Simulation summary

| Formula | Space group | System | Theory | Result | experimental value |
|---|---|---|---|---|---|
| CoFe₂Ni | Pmmm | (100) biaxial strain, ε = +2% | PBEsol | distance from nickel to the furthest atom in its first coordination sphere 2.547 angstrom; strain perpendicular to the (100) plane -1.371 % | - |
| Pt3V4O13 | R3m | - | PBE+U | average volume per atom 14.0 Å3/atom | - |
| CdGeSe2 | P4mm | - | r²SCAN+rVV10 | average volume per atom 23.9 Å3/atom | - |
| InSb-I | - | - | PBE | average volume per atom 36.5 Å3/atom | volume 34.12 Å³/atom (diffraction) |
| Cd₃S₂Te | P3m1 | (0001) biaxial strain, ε = -1% | LDA | E_strained − E_unstrained 1.782 meV atom⁻¹; avg. in-plane stress (+ = tension) -0.955 GPa | - |
| O₈TiV₂W | Pm | at the lattice parameters of Hf₂WTiO₈ | r²SCAN+rVV10 | electronic density of states near the Fermi level (within about 0.4 eV) 0.376 states/eV per atom; spin polarization near the Fermi level 81.28 %; maximum atom-resolved spin moment 1.785 μB | - |
| AgCo₃ | P-6m2 | - | PET-OMat-S (machine-learned potential) | B0 151 GPa | - |
| Cr₅N₆Ta | Cm | - | PBE | density 8.404 g/cm³; avg. NN distance rNN 2.012 angstrom; length of lattice vector a 7.080 angstrom; b 2.744 angstrom; lattice parameter c 10.94 angstrom; cell angle beta (conventional cell) 102.5 degrees | - |
| YGa2AlN4 | P2/m | - | PET-OMAD-S (machine-learned potential) | average volume per atom 10.5 Å3/atom | - |
| AlAs₂In₂P₅ | R3m | - | PET-OMat-S (machine-learned potential) | lowest optical phonon frequency at Γ (imaginary shown as negative) 41.02 1/cm | - |
| LaAlTa2O8 | C2 | -1% biaxial strain in the (100) plane | PBE | average volume per atom 13.3 Å3/atom | - |
| CsI | Fm-3m | +3% biaxial strain in the (001) plane | r2SCAN | average volume per atom 62.4 Å3/atom | unstrained CsI (Pm-3m): volume 47.62 Å³/atom (diffraction) |